* trigonal NiFeMn in P3m1, trigonal, (11-20) face, film thickness 3.7 Å: r²SCAN (remark: doubtful) work function Φ 4.47 eV
* gamma-TiCu in P4/nmm, (100) surface, 4.7 Å film: DFT-LDA work function Φ 3.36 eV
* Bi2InSbTe6, Pb substituting for Bi (site 2 of 2) in a sheet, 1 in 4: GGA-PBEsol (remark: doubtful) work function Φ 5.29 eV
* face-centered cubic Pt, (001) face, film thickness 3.9 Å: r2SCAN+SOC work function Φ 5.81 eV; vs measured: Pt (Fm-3m): work function 5.7 eV (approximate value)
* Ga2PAs in C2/m, (001) surface, 13.6 Å film: SCAN work function Φ 5.16 eV
* CuAu-type BiNa, (101) face, film thickness 14.1 Å: LDA+SOC work function Φ 3.56 eV
* rhombohedral Ba₂N in R-3m, rhombohedral, (11-20) face, film thickness 9.8 Å: r²SCAN work function Φ 2.13 eV
* hexagonal NiCo in P-6m2, hexagonal, (11-20) face, film thickness 6.1 Å: r²SCAN work function Φ 4.39 eV
* rhombohedral Mo₃W in R-3m, rhombohedral, (0001) face, film thickness 4.6 Å: GGA-PBE work function Φ 3.90 eV
* tetragonal ZrSiSe in P4/nmm, tetragonal, (100) face, film thickness 12.6 Å: WC work function Φ 4.56 eV
* rhombohedral WSSe in R3m, rhombohedral, two-dimensional (2D) nanosheet, 4-layer: PBE+D3(BJ) (remark: doubtful) work function Φ 3.21 eV
* CrB-type SrSi in Cmcm, orthorhombic, (001) face, film thickness 12.2 Å: r2SCAN+rVV10 work function Φ 2.95 eV
* ScAg2 in I4/mmm, (001) surface, 9.0 Å film: GGA-PBE work function Φ 4.41 eV
* rhombohedral NbTaCN in R3m, rhombohedral, (11-20) face, film thickness 7.8 Å: GGA-PBEsol work function Φ 3.96 eV
* cubic CuIrBeLi in F-43m, cubic, (110) face, film thickness 7.8 Å: GGA-PBEsol work function Φ 3.63 eV
* hexagonal close-packed Rh, (11-20) face, film thickness 9.5 Å: rev-vdW-DF2 work function Φ 4.61 eV; vs measured: Rh (fcc, Fm-3m): work function 4.9 eV
* monoclinic TiGeSi in C2/c, monoclinic, (001) face, film thickness 4.4 Å: GGA-PBE work function Φ 3.86 eV
* C11b Al₂Fe, (100) face, film thickness 4.5 Å: DFT-LDA (remark: doubtful) work function Φ 4.21 eV
* C54-TiSi₂, (010) face, film thickness 10.2 Å: optB86b-vdW work function Φ 4.80 eV; vs measured: TiSi2 (Fddd): work function 3.95 eV
* BiSrS₂F, neutral F monovacancy (V_F) in a sheet, supercell size: 20 atoms: r²SCAN (remark: doubtful) work function Φ 3.36 eV
* tetragonal Cu₂Sb in P4/nmm, tetragonal, (001) face, film thickness 18.5 Å: GGA-PBE work function Φ 4.41 eV
* W₄Te₃S₅, two-dimensional (2D) nanosheet: RPBE (remark: doubtful) work function Φ 4.99 eV
* B27 FeB, (001) face, film thickness 6.0 Å: GGA-PBE work function Φ 4.64 eV; vs measured: FeB (Pnma): work function 3.6 eV
* graphite (C) in P6₃/mmc, hexagonal, two-dimensional (2D) nanosheet, 2-layer: r2SCAN+rVV10 (remark: doubtful) work function Φ 4.30 eV; vs measured: C (graphene monolayer, P63/mmc): work function 4.4 eV (monolayer, UPS)
* trigonal Ge₂SiC in P3m1, trigonal, (11-20) face, film thickness 5.3 Å: DFT-LDA work function Φ 4.97 eV
* tetragonal InYN₂ in I4₁/amd, tetragonal, (001) face, film thickness 7.0 Å: DFT-LDA (remark: doubtful: the k-points may have missed a band edge, or a crossing of bands) work function Φ 4.24 eV
* tetragonal Ta₂HfC₃ in I4/mmm, tetragonal, (001) face, film thickness 20.2 Å: rev-vdW-DF2 work function Φ 3.83 eV
* GeBiSbSe₄, two-dimensional (2D) nanosheet: GGA-PBE (remark: doubtful) work function Φ 4.87 eV
* hexagonal TaGeC₂ in P6₃mc, hexagonal, (10-10) face, film thickness 5.6 Å: r2SCAN+rVV10 (remark: doubtful) work function Φ 5.10 eV
* monoclinic MoW₂GeSi₅ in Cm, monoclinic, (010) face, film thickness 4.6 Å: GGA-PBEsol work function Φ 4.56 eV
* alpha-Sr2VO4 in I4/mmm, (001) surface, 18.8 Å film: r²SCAN (remark: doubtful) work function Φ 2.03 eV
* Co₂Fe₃, (0001)-oriented slab, thickness ≈ 8 Å, indexed as {111} in the underlying cubic cell, Ni substituted for the outermost Co: GGA-PBE work function Φ 4.38 eV